{"formula": "trigonal Y3Zn2Ga", "sg": "P-3m1, No. 164", "xc": "PET-OMat-S (machine-learned potential)", "elastic stiffness coefficient c44 [GPa]": 30.49, "ν_VRH": 0.253, "isotropic aggregate VP [km/s]": 4.327, "isotropic aggregate VS [km/s]": 2.490, "Debye temperature from elastic constants [K]": 289.9}
{"formula": "cubic NaSrAs", "sg": "F-43m, No. 216", "xc": "PET-OMat-S+D3(BJ) (machine-learned potential)", "mean atomic volume [Å^3/atom]": 30.2, "lab value": "NaSrAs (P-62m): volume = 27.04 Å³/atom (diffraction)"}